Computed values

orthorhombic ordered MoSe1.5Te0.5 (space group Pmm2, orthorhombic) / PBE+D3(BJ) / calculated widest gap in the density of states around EF 0.685 eV / calculated E_LUMO − E_HOMO 0.685 eV [experimental value: MoSe1.5Te0.5 (alloy, P63/mmc): optical gap = 1.42 eV (1 layer, photoluminescence peak)]
tetragonal Hf2GeSiO8 (space group I-4, tetragonal), neutral fluorine in an interstitial position, supercell size: 24 atoms / HSE06@PBE / calculated widest gap in the density of states around EF 4.492 eV / calculated E_LUMO − E_HOMO 1.526 eV / total spin magnetic moment of the cell 1 μ_B / largest on-site spin moment 0.252 μ_B